With B3LYP, we obtain for ZrSiO4 in I41/amd a computed band gap of 6.9 eV. Experiment gives ZrSiO4 (I41/amd) a band gap of 7.1 eV (estimate from synchrotron-excited luminescence spectra).
Calculations on the (010) surface of CdZnTe2 in Cm (8.8 Å film) with HSE06@PBE yield a computed band gap of 2.3 eV.
Calculations on the (010) surface plane of ThTi2O6 in C2/m (7.6 Å film) with DFT (r2SCAN) yield a computed band gap of 3.5 eV.
Calculations on BaFeO3 in Pm-3m with HSEsol yield a computed band gap of 0.0 eV.
Calculations on the (110) surface plane of Rb3BrI2 in P4/mmm (6.0 Å film) with DFT (PBEsol) yield a computed band gap of 3.4 eV.
Calculations on the (110) surface plane of CsCl-type PdAl (4.4 Å film) with LDA (VWN) yield a computed band gap of 0.0 eV.
Calculations on Ga3Al2P2As3 in R3m with DFT (PBE) yield a computed band gap of 0.9 eV.
With HSEsol, we obtain for SiAs2O7 in P63/m a computed band gap of 5.3 eV.
Calculations on vacancy-ordered double perovskite Cs2MoCl6 in Fm-3m with DFT (r2SCAN) yield a computed band gap of 0.0 eV.
With hybrid DFT (HSE06), we obtain for Mo2WSe3Te3 in Cm a computed band gap of 1.2 eV.
With HSE06@PBE, we obtain for Zn3TeO2 in Cmc21 a computed band gap of 1.2 eV.
With HSE06@PBE, we obtain for the (11-20) surface plane of CuPt-ordered In0.5Al0.5P (4.1 Å film) a computed band gap of 2.8 eV. Measurements on In0.5Al0.5P (alloy, F-43m) find a smallest direct gap of 2.69 eV (film, 5 K).
Calculations on RhSi in P21/c with DFT (PBE) yield a computed band gap of 0.0 eV.
Calculations on IrSe2 in C2/m with DFT (PBEsol) yield a computed band gap of 0.0 eV. When IrSe2 (orthorhombic, Pnma) is measured, the optical gap is 1.0 eV (polycrystal, p-type, approximate value).
With DFT (LDA), we obtain for Mn2CoNi in P4/mmm a computed band gap of 0.0 eV.
Calculations on InGa3P2As2 in Cm with DFT (PBEsol) yield a computed band gap of 0.7 eV.
Calculations on a two-dimensional crystal of TaMoS4 in Pm (2 layers) with DFT (PBE) yield a computed band gap of 0.0 eV.
With HSE06@PBE, we obtain for ordered Hf0.5Zr0.5Se2 in P2/c a computed band gap of 1.2 eV.
Calculations on the (110) surface of RbBr in Pm-3m (22.4 Å film) with RPBE yield a computed band gap of 3.9 eV. Experiment gives bulk RbBr (Fm-3m) a band gap of 7.7 eV (single crystal).
Calculations on the (110) surface plane of BCT-ZnO (13.7 Å film) with DFT (PBEsol) yield a computed band gap of 1.0 eV. In the lab, bulk ZnO (P63mc) shows a band gap of 3.4 eV.
With BLYP, we obtain for GeSi5 in I-4m2 a computed band gap of 0.8 eV.
With HSE06@PBE, we obtain for the (110) surface plane of thortveitite-type In2Ge2O7 (10.6 Å film) (remark: doubtful: the step to a band edge, which was taken from another method's bands, may not hold here) a computed band gap of 3.2 eV. As measured, bulk In2Ge2O7 (C2/m) has a band gap of 4.43 eV.
Calculations on Li2HfF6 in P-31m with HSE06@PBE yield a computed band gap of 10.2 eV.
With HSEsol, we obtain for YAlO3 in R-3c a computed band gap of 6.7 eV.